We ran r2SCAN on cubic Rb₂SiH₆ in Fm3̄m, no. 225 and found that its C44 is 11.29 GPa, its Hill-averaged Poisson ratio is 0.266, its polycrystalline longitudinal elastic wave velocity v_l is 3.625 km s⁻¹, its polycrystalline shear wave velocity is 2.047 km s⁻¹ and its θ_D from elastic constants is 276.2 K.
When cubic TiAg in Fd3̄m, no. 227 is calculated with PET-OMat-S (machine-learned potential), the formation energy is 0.2 eV per atom. As measured, TiAg (P4/nmm) has a formation enthalpy of -3.199 kJ/mol (powder, direct synthesis calorimetry).